Q: What does r2SCAN+U give for SrCoGeO4 in Cc?
A: The maximum local magnetic moment is 2.46 μB, the magnetic polarization J is 0.00 T and the energy change from FM to the most stable non-FM ordering is -1 meV per magnetic atom.

Q: What does r²SCAN give for Co2WAl in Fm-3m?
A: The maximum local magnetic moment is 1.37 μB, the magnetic polarization J is 0.68 T, the spin polarization ratio at the Fermi energy (absolute value) is 88 % and the energy change from FM to the most stable non-FM ordering is 101 meV per magnetic atom.

Task: estimate the r²SCAN result for TiMn2 in P63/mmc.
Answer: maximum local magnetic moment 2.86 μB, magnetic polarization J 0.00 T and spin polarization ratio at the Fermi energy (absolute value) 0.0 %

Task: estimate the r²SCAN result for Hf2WO6 in Cmmm (remark: the magnetic order is undecided).
Answer: maximum local magnetic moment 0.40 μB, magnetic polarization J 0.11 T, spin polarization ratio at the Fermi energy (absolute value) 80 % and energy change from FM to the most stable non-FM ordering 2.7 meV per magnetic atom

Q: What does r2SCAN+rVV10 give for Rb2VRh3As4 in Cmme (remark: the magnetic order is undecided)?
A: The maximum local magnetic moment is 1.60 μB, the magnetic polarization J is 0.00 T, the spin polarization ratio at the Fermi energy (absolute value) is 0.0 % and the energy change from FM to the most stable non-FM ordering is -3 meV per magnetic atom.

Q: What does r²SCAN give for EuSb3O8 in C2?
A: The maximum local magnetic moment is 6.05 μB, the magnetic polarization J is 0.46 T, the spin polarization ratio at the Fermi energy (absolute value) is 95 % and the energy change from FM to the most stable non-FM ordering is 1 meV per magnetic atom.

Q: What does r2SCAN+U give for LiMnFe2O4 in P-1?
A: The maximum local magnetic moment is 4.17 μB, the magnetic polarization J is 0.58 T and the energy change from FM to the most stable non-FM ordering is -50 meV per magnetic atom.

Task: estimate the r²SCAN result for MnCo2Zn in Fm-3m.
Answer: maximum local magnetic moment 3.23 μB, magnetic polarization J 0.00 T, spin polarization ratio at the Fermi energy (absolute value) 0.0 % and energy change from FM to the most stable non-FM ordering -16 meV per magnetic atom

Q: What does r2SCAN+rVV10 give for Mn4Br7Cl3 in Cm?
A: The maximum local magnetic moment is 4.35 μB, the magnetic polarization J is 0.58 T, the spin polarization ratio at the Fermi energy (absolute value) is 100 % and the energy change from FM to the most stable non-FM ordering is 4 meV per magnetic atom.

Task: estimate the r2SCAN+rVV10 result for 1T-VSeS in P3m1 (remark: the magnetic order is undecided).
Answer: maximum local magnetic moment 1.12 μB, magnetic polarization J 0.21 T and energy change from FM to the most stable non-FM ordering 3 meV per magnetic atom

Task: estimate the r²SCAN result for MnNi3CuGa in C2.
Answer: maximum local magnetic moment 3.54 μB, magnetic polarization J 0.00 T, spin polarization ratio at the Fermi energy (absolute value) 0.0 % and energy change from FM to the most stable non-FM ordering -77.7 meV per magnetic atom

Task: estimate the PBE result for CeOs2Ir2B4 in P-4.
Answer: maximum local magnetic moment 0.45 μB, magnetic polarization J 0.03 T, spin polarization ratio at the Fermi energy (absolute value) 26 % and energy change from FM to the most stable non-FM ordering 1 meV per magnetic atom

Task: estimate the r2SCAN+rVV10 result for L12 Pd3Au in Pm-3m.
Answer: maximum local magnetic moment 0.24 μB, magnetic polarization J 0.14 T and spin polarization ratio at the Fermi energy (absolute value) 32 %

Q: What does r²SCAN give for NbMnNi2Sb2 in P-4m2?
A: The maximum local magnetic moment is 4.12 μB, the magnetic polarization J is 0.59 T, the spin polarization ratio at the Fermi energy (absolute value) is 1 % and the energy change from FM to the most stable non-FM ordering is 30 meV per magnetic atom.

Q: What does r²SCAN give for NH5VSe2O7 in P2_1/m?
A: The maximum local magnetic moment is 0.70 μB, the magnetic polarization J is 0.00 T and the energy change from FM to the most stable non-FM ordering is -3 meV per magnetic atom.

Task: estimate the r2SCAN+U result for CsRbCr2F6 in P4/m.
Answer: maximum local magnetic moment 3.09 μB, magnetic polarization J 0.00 T and energy change from FM to the most stable non-FM ordering -6 meV per magnetic atom

Q: What does PBE give for CrBS3 in R-3c?
A: The maximum local magnetic moment is 2.46 μB, the magnetic polarization J is 0.00 T and the energy change from FM to the most stable non-FM ordering is -63 meV per magnetic atom.

Q: What does r²SCAN give for UAuBi2 in P4/nmm?
A: The maximum local magnetic moment is 2.67 μB, the magnetic polarization J is 0.00 T, the spin polarization ratio at the Fermi energy (absolute value) is 0.0 % and the energy change from FM to the most stable non-FM ordering is -17 meV per magnetic atom.
When it is measured, the saturation moment per atom is 0.3125 μB (1.8 K, spontaneous magnetization along the easy axis).

Task: estimate the r²SCAN result for CsCu2AuF8 in C2/m.
Answer: maximum local magnetic moment 0.74 μB, magnetic polarization J 0.00 T and energy change from FM to the most stable non-FM ordering -55 meV per magnetic atom

Task: estimate the r2SCAN+rVV10 result for triniobium octachloride (Nb3Cl8) in P3m1.
Answer: maximum local magnetic moment 0.17 μB, magnetic polarization J 0.00 T and energy change from FM to the most stable non-FM ordering -2 meV per magnetic atom

Task: estimate the r2SCAN+U result for Ba2CrRuO6 in P-3m1.
Answer: maximum local magnetic moment 2.14 μB, magnetic polarization J 0.00 T and energy change from FM to the most stable non-FM ordering -241 meV per magnetic atom

Task: estimate the r2SCAN+U result for Ca2La3Mn3O12 in P1.
Answer: maximum local magnetic moment 3.14 μB, magnetic polarization J 0.48 T, spin polarization ratio at the Fermi energy (absolute value) 100 % and energy change from FM to the most stable non-FM ordering 13 meV per magnetic atom

Q: What does r²SCAN give for Ta2NiBe3 in P6_3/mmc?
A: The maximum local magnetic moment is 0.41 μB, the magnetic polarization J is 0.26 T, the spin polarization ratio at the Fermi energy (absolute value) is 7 % and the energy change from FM to the most stable non-FM ordering is 8.9 meV per magnetic atom.

Task: estimate the r2SCAN+rVV10 result for LaGdI5Br in P1 (remark: the magnetic order is undecided).
Answer: maximum local magnetic moment 6.98 μB, magnetic polarization J 0.23 T and energy change from FM to the most stable non-FM ordering 0.0 meV per magnetic atom

Q: What does r2SCAN+U give for LiMnRe3O12 in R3?
A: The maximum local magnetic moment is 4.20 μB, the magnetic polarization J is 0.00 T and the energy change from FM to the most stable non-FM ordering is -4 meV per magnetic atom.

Q: What does PBE give for tetragonal Mn2As in P4/nmm?
A: The maximum local magnetic moment is 3.11 μB, the magnetic polarization J is 0.00 T, the spin polarization ratio at the Fermi energy (absolute value) is 0.0 % and the energy change from FM to the most stable non-FM ordering is -77.2 meV per magnetic atom.
Experimentally, it has an ordered moment of 3.7 μB (tetragonal, powder, for Mn, Mn(I) site, neutron diffraction).

Task: estimate the PBE result for MnFeCo2 in Fm-3m.
Answer: maximum local magnetic moment 2.93 μB, magnetic polarization J 2.24 T, spin polarization ratio at the Fermi energy (absolute value) 63 % and energy change from FM to the most stable non-FM ordering 167 meV per magnetic atom

Task: estimate the r²SCAN result for SrCoN in Pbcm.
Answer: maximum local magnetic moment 1.41 μB, magnetic polarization J 0.00 T and energy change from FM to the most stable non-FM ordering -173 meV per magnetic atom

Task: estimate the r2SCAN+rVV10 result for RbVHSe in P4/mmm.
Answer: maximum local magnetic moment 1.66 μB, magnetic polarization J 0.00 T and energy change from FM to the most stable non-FM ordering -438.4 meV per magnetic atom

Task: estimate the r²SCAN result for ScNi2Be3 in P6/mmm.
Answer: maximum local magnetic moment 0.08 μB, magnetic polarization J 0.06 T, spin polarization ratio at the Fermi energy (absolute value) 18 % and energy change from FM to the most stable non-FM ordering 1 meV per magnetic atom

Q: What does r²SCAN give for CsMoSe2 in Immm?
A: The maximum local magnetic moment is 0.57 μB, the magnetic polarization J is 0.00 T, the spin polarization ratio at the Fermi energy (absolute value) is 0.0 % and the energy change from FM to the most stable non-FM ordering is -10 meV per magnetic atom.

Task: estimate the PBE result for CrNiAs in P4/nmm.
Answer: maximum local magnetic moment 2.62 μB, magnetic polarization J 0.85 T, spin polarization ratio at the Fermi energy (absolute value) 24 % and energy change from FM to the most stable non-FM ordering 37 meV per magnetic atom
Experimentally, CrNiAs (P-62m) has an ordered moment of 1.25 μB (powder, for Cr, neutron diffraction) and a saturation moment per atom of 0.3713 μB (powder, 4.2 K, SQUID magnetometry).